* cadmium mercury zinc sulfide (CdHgZn2S4) in P3m1, No. 156: DFT-PBE lattice constant a 4.015 Å, lattice constant c 13.31 Å, density 5.113 g/cm³, mean distance to the nearest neighbour 2.432 Å, shortest distance between two atoms 2.343 Å
* Ga2InAl2N5 in Cm: DFT-PBEsol lattice constant a 5.187 Å, lattice constant b 2.995 Å, lattice constant c 12.45 Å, density 6.561 g/cm³, mean distance to the nearest neighbour 2.099 Å, mean distance from In to its 6 nearest neighbours 2.260 Å
* tantalum(V) oxide in Cmmm, No. 65, phosphorus substitutional on oxygen (site 1 of 3), 1 in 20: DFT-PBEsol lattice constant a 3.871 Å, lattice constant b 12.92 Å, lattice constant c 3.962 Å, mean distance from the doped site to its 2 nearest neighbours 2.021 Å, change in volume per atom 2.363 %
* tungsten molybdenum sulfide (WMoS4) in R3m, No. 160, chromium substitutional on molybdenum, 1 in 4: PBE+D3(BJ) (remark: doubtful) lattice constant a 3.141 Å, lattice constant c 35.99 Å, mean distance from the doped site to its 6 nearest neighbours 2.321 Å, change in volume per atom -1.084 %
* gallium indium phosphide (GaInP2) in C2/m, No. 12, selenium substitutional on phosphorus, 1 in 18: DFT-PBE lattice constant a 6.577 Å, lattice constant b 3.780 Å, lattice constant c 6.608 Å, mean distance from the doped site to its 6 nearest neighbours 2.788 Å, change in volume per atom 0.943 %
* 1T-platinum ditelluride: DFT-PBEsol lattice constant a 4.043 Å, lattice constant c 5.144 Å; vs expt.: a = 4.01, c = 5.201 Å (CdI2 type)
* yttrium scandium indium nitride (Y2Sc3InN6) in Cm, No. 8: DFT-PBEsol lattice constant a 16.91 Å, lattice constant b 3.284 Å, lattice constant c 5.711 Å, density 5.674 g/cm³, mean distance to the nearest neighbour 2.262 Å, β of the conventional cell 109.3 °
* HfZrSi2O8 in I-4, B substituting for Si (site 1 of 2), 1 in 4: DFT-PBE lattice constant a 4.707 Å, lattice constant c 10.56 Å, mean distance from the doped site to its 4 nearest neighbours 1.524 Å, change in volume per atom -2.264 %
* lithium tantalum niobium oxide (Li2TaNbO6) in R3, No. 146, hafnium substitutional on tantalum, 1 in 4: DFT-PBEsol lattice constant a 5.149 Å, lattice constant c 13.86 Å, mean distance from the doped site to its 6 nearest neighbours 2.061 Å, change in volume per atom 0.931 %
* SrCeO3 in P3m1: DFT-PBE lattice constant a 3.859 Å, lattice constant c 6.077 Å, density 5.842 g/cm³, mean distance to the nearest neighbour 2.307 Å, shortest distance between two atoms 2.145 Å; vs expt.: SrCeO3 (orthorhombic perovskite, Pnma): density 5.81 g/cm³ (298 K, theoretical density from lattice parameters, X-ray diffraction)
* GeSi15 in Cm: DFT (r2SCAN) lattice constant a 17.63 Å, lattice constant b 3.860 Å, lattice constant c 12.72 Å
* antiferrodistortive strontium titanium oxide: DFT-PBEsol lattice constant a 5.496 Å, lattice constant c 7.815 Å; vs expt.: a = 5.511, c = 7.796 Å (diffraction)
* α-quartz silicon dioxide in P3_221, No. 154: DFT-PBE lattice constant a 5.028 Å, lattice constant c 5.518 Å; vs expt.: a = 4.913, c = 5.405 Å (low quartz (α quartz))
* Zn2SnSiO6 in R3, No. 146: DFT (r2SCAN) lattice constant a 5.061 Å, lattice constant c 13.70 Å
* tantalum niobium nitride (TaNbN) in P4/nmm, No. 129: DFT-PBEsol lattice constant a 3.120 Å, lattice constant c 7.924 Å
* HfSnTe4 in Imma: DFT (r2SCAN) lattice constant a 7.965 Å, lattice constant b 8.336 Å, lattice constant c 12.08 Å
* hafnium zirconium tantalum sulfide (HfZrTaS6) in Cm, No. 8: PBE+D3(BJ) lattice constant a 13.02 Å, lattice constant b 3.502 Å, lattice constant c 8.364 Å, density 5.804 g/cm³, mean distance to the nearest neighbour 2.496 Å, β of the conventional cell 105.3 °
* GeSi6C6Sn in Cm: DFT-PBE lattice constant a 5.586 Å, lattice constant b 3.225 Å, lattice constant c 19.44 Å
* intermetallic Ti3GaAl2, (001)-oriented film, about 14 Å thick ({101} on the underlying tetragonal axes): DFT-PBE lattice constant a 2.824 Å, lattice constant b 4.920 Å, mean distance to the nearest neighbour 2.783 Å, height between the outermost atoms 11.85 Å
* nickel antimony sulfide in P2_13, No. 198: DFT (r2SCAN) lattice constant a 5.933 Å, density 6.757 g/cm³, mean distance to the nearest neighbour 2.433 Å, shortest distance between two atoms 2.384 Å; vs expt.: a = 5.881 Å (ullmannite), density 6.65 g/cm³ (ullmannite)
* In2BSbAs2 in Cm: DFT-PBEsol lattice constant a 7.190 Å, lattice constant b 12.10 Å, lattice constant c 4.051 Å
* zirconium tin sulfide (ZrSnS4) in P2/m, No. 10: PBE+D3(BJ) lattice constant a 5.763 Å, lattice constant b 3.640 Å, lattice constant c 6.395 Å
* intermetallic CoAgCu2 in Pmm2, No. 25: DFT-PBEsol lattice constant a 2.562 Å, lattice constant b 4.239 Å, lattice constant c 4.634 Å
* Cs5Cl3Br2 in Cmmm: DFT-PBEsol lattice constant a 5.875 Å, lattice constant b 29.26 Å, lattice constant c 4.146 Å